First-principles data

Crystal & Symmetry & System & Theory & Remark & Result & experiment \\
\hline
half-Heusler ScPdSb & F-43m & +0.5% biaxial strain in the (001) plane & DFT (LDA) & - & calculated band gap 0.3 eV & unstrained ScPdSb (F-43m): band gap 0.23 eV \\
Cs$_3$F$_4$Tl & #160 & - & DFT-HSE06 & - & calculated band gap 5.2 eV & - \\
Mn$_3$Sc$_2$Sn & #12 & - & DFT-PBEsol & - & magnetic moment 0.8 μ_B/atom & - \\
cubic CNb & - & +2% biaxial strain in the (110) plane, other dimensions held & DFT-r2SCAN & doubtful & room-temperature resistivity 36 micro-ohm cm & unstrained CNb (Fm-3m): resistivity 50 μΩ cm (298 K, approximate value, very pure stoichiometric carbide) \\
CdCoNiPb & F-43m & - & DFT-r2SCAN & - & minimum optical phonon frequency ω$_{min}$ at the Γ point (imaginary modes negative) 115.2 cm^-1 & - \\
AtCl$_3$ & #36 & - & HSE06+D3 & doubtful: it relaxed to a cell whose proportions differ from the given one's by over 8% & calculated smallest direct gap 2.526 eV & - \\
C$_2$InV$_3$ & #194 & - & optB86b-vdW & - & cell volume per atom 12 Å3/atom & - \\
Al5P2AsSb2 & R3m & - & PET-OMat-S (machine-learned potential) & - & bulk modulus K 62 GPa & - \\